Simulation summary

- Sn2Rb2H5Br (space group No. 123): PBE+D3 cell volume per atom 22.0 A^3/atom
- Y3GaN4 (space group P3m1): PET-OMat-S (machine-learned potential) cell volume per atom 16.6 A^3/atom
- Cr (space group Im-3m): GGA-PBE (remark: doubtful) cell volume per atom 11.5 A^3/atom [expt.: volume 11.99 Å³/atom (diffraction)]
- wurtzite indium arsenide, (0001) biaxial strain, ε = -3%: PET-OMat-S+D3(BJ) (machine-learned potential) cell volume per atom 27.4 A^3/atom [expt.: unstrained InAs (F-43m): volume 27.79 Å³/atom (diffraction)]
- Fe-Pt-Ni compound Fe3Pt2Ni3 (space group No. 99): rev-vdW-DF2 cell volume per atom 12.3 A^3/atom
- TaSbO5 (space group I4mm): MACE-MPA-0+D3(BJ) (machine-learned potential) cell volume per atom 18.8 A^3/atom
- TiGe2O6 (space group No. 21), at 2.5 GPa: rigid-ion Morse (force field) cell volume per atom 17.4 A^3/atom
- calcium fluoride (CaF2) (space group No. 225): GGA-PBE cell volume per atom 13.9 A^3/atom [expt.: volume 13.58 Å³/atom (diffraction)]
- LaLuAl2O6 (lanthanum lutetium aluminum oxide) (space group No. 164): SevenNet-0 (machine-learned potential) cell volume per atom 12.5 A^3/atom
- Zn2Ga3AlO8 (zinc gallium aluminum oxide) (space group No. 166), (0001) biaxial strain, ε = +1.5%: GGA-PBEsol cell volume per atom 10.4 A^3/atom
- NbWS4 (space group Cm): PBE+D3(BJ) cell volume per atom 17.8 A^3/atom
- In3AlP2As2 (space group No. 6): GGA-PBEsol cell volume per atom 25.3 A^3/atom
- TaV2C3 (tantalum vanadium carbide) (space group No. 187): GGA-PBEsol cell volume per atom 11.3 A^3/atom
- Rb-Hg compound Rb5Hg3 (space group No. 156): GGA-PBE cell volume per atom 63.2 A^3/atom
- NiCoO2 (space group R-3m), +0.75% biaxial strain in the (0001) plane: MACE-MPA-0 (machine-learned potential) cell volume per atom 10.6 A^3/atom
- PtNiSi2 (space group Pmn21): MACE-MPA-0 (machine-learned potential) cell volume per atom 13.8 A^3/atom
- Gd3CeO4 (gadolinium cerium oxide) (space group No. 38), at 15 GPa: GGA-PBE cell volume per atom 17.6 A^3/atom
- GaInAsSb (space group R3m): PW91 cell volume per atom 30.1 A^3/atom
- W3VSe4Te4 (space group No. 156): r2SCAN+rVV10 cell volume per atom 23.1 A^3/atom
- ordered HgS0.5Se0.5 (space group No. 186): GGA-PBEsol cell volume per atom 27.3 A^3/atom
- Sr2NbTiO6 (strontium niobium titanium oxide) (space group No. 87): GGA-PBE cell volume per atom 12.8 A^3/atom
- Pt-Pd-Cd compound PtPd2Cd (space group No. 12), (100) biaxial strain, ε = +0.75%: GGA-PBEsol cell volume per atom 15.7 A^3/atom
- Cd2PI (space group No. 160), ε_[1-100] = +2%, uniaxial: GGA-PBEsol cell volume per atom 30.9 A^3/atom
- K (space group Im-3m): PET-MAD-S 1.6 (machine-learned potential) cell volume per atom 75.4 A^3/atom [expt.: volume 72.23 Å³/atom (78 K, diffraction)]
- Lu-Ag-Tl compound Lu2AgTl (space group No. 225), at 3 GPa: r²SCAN cell volume per atom 23.0 A^3/atom
- ordered Cs0.5Rb0.5Au (space group No. 225): r2SCAN+rVV10 cell volume per atom 35.3 A^3/atom
- GeSi3O8 (space group P312), P312 order with 38% unlike pairs: rigid-ion Morse (force field) cell volume per atom 17.6 A^3/atom
- ordered Cd0.5Hg0.5Te (space group No. 156), (0001) biaxial strain, ε = +1%: PET-OMat-S+D3(BJ) (machine-learned potential) cell volume per atom 35.4 A^3/atom
- Ag-Cu-Sn compound Ag3Cu3Sn2 (space group No. 6), (001) biaxial strain, ε = -0.75%: PET-OMAD-S (machine-learned potential) cell volume per atom 16.0 A^3/atom
- Co-Cu compound CoCu (space group No. 187), ε_[11-20] = +2%, uniaxial: GGA-PBEsol cell volume per atom 11.0 A^3/atom
- W2MoO9 (tungsten molybdenum oxide) (space group No. 123), at 5 GPa: PET-OMAD-S (machine-learned potential) cell volume per atom 13.4 A^3/atom
- TiNbCl6 (titanium niobium chloride) (space group No. 225), at 4 GPa: LAK cell volume per atom 26.9 A^3/atom